{"compound": "NiAlAsSe", "space_group": "P3m1", "method": "r2SCAN+rVV10", "volume [Å³/atom]": 19.0}
{"compound": "CrF5Sc", "space_group": "Imma, orthorhombic", "method": "r2SCAN+U", "volume [Å³/atom]": 17.9}
{"compound": "BeN2P", "space_group": "Aea2, orthorhombic", "method": "r2SCAN", "volume [Å³/atom]": 9.1}
{"compound": "cubic perovskite BaMoO3", "space_group": "Pm-3m", "method": "vdW-DF3-opt2", "volume [Å³/atom]": 13.1}
{"compound": "Se7WZr2", "space_group": "P21/m, monoclinic", "method": "r2SCAN+rVV10", "volume [Å³/atom]": 24.1}
{"compound": "Co2TcZn", "space_group": "I4/mmm, tetragonal", "method": "PBEsol", "volume [Å³/atom]": 11.6}
{"compound": "BiIn3Te6", "space_group": "P-31m", "method": "r2SCAN+rVV10", "volume [Å³/atom]": 36.5}
{"compound": "Ni3O5V", "space_group": "P-1, triclinic", "method": "r2SCAN+U", "volume [Å³/atom]": 9.9}
{"compound": "MgSe5Si2", "space_group": "C2/m, monoclinic", "method": "r2SCAN+rVV10", "volume [Å³/atom]": 25.5}
{"compound": "NOPZr2", "space_group": "P3m1, trigonal", "method": "r2SCAN+rVV10", "volume [Å³/atom]": 14.3}
{"compound": "ScHfPt6", "space_group": "R-3m", "method": "r2SCAN", "volume [Å³/atom]": 15.9}
{"compound": "GeSc2Se5", "space_group": "P-1, triclinic", "method": "r2SCAN+rVV10", "volume [Å³/atom]": 25.4}
{"compound": "MgO3V2", "space_group": "Immm, orthorhombic", "method": "r2SCAN+U", "volume [Å³/atom]": 9.8}
{"compound": "BaCd2P2", "space_group": "P-3m1, trigonal", "method": "HSEsol", "volume [Å³/atom]": 24.8}
{"compound": "F7LaRu", "space_group": "P21/c, monoclinic", "method": "r2SCAN+rVV10", "volume [Å³/atom]": 15.2}
{"compound": "Fe3Sc2Si3", "space_group": "C2/m, monoclinic", "system": "without spin polarization", "method": "r2SCAN", "volume [Å³/atom]": 13.9}
{"compound": "IrO4Si", "space_group": "P21, monoclinic", "method": "r2SCAN", "volume [Å³/atom]": 11.8}
{"compound": "Mg4SnB2", "space_group": "Cm", "method": "r2SCAN", "volume [Å³/atom]": 16.7}
{"compound": "O4V3", "space_group": "I41md, tetragonal", "method": "r2SCAN", "volume [Å³/atom]": 10.7}
{"compound": "BCo2MnRu2", "space_group": "P63/mmc, hexagonal", "method": "r2SCAN", "volume [Å³/atom]": 11.3}
{"compound": "CoGa3", "space_group": "P42/mnm", "method": "r2SCAN", "volume [Å³/atom]": 15.3, "measured": "volume 15.64 Å³/atom (diffraction)"}
{"compound": "Cr3Fe5MgNi3O16", "space_group": "R3m, rhombohedral", "method": "r2SCAN", "volume [Å³/atom]": 10.2}
{"compound": "Ge2SSe", "space_group": "Pmn21, orthorhombic", "method": "rev-vdW-DF2", "volume [Å³/atom]": 21.9}
{"compound": "Mg2O6OsTl", "space_group": "R-3, rhombohedral", "method": "HSE06", "volume [Å³/atom]": 11.4}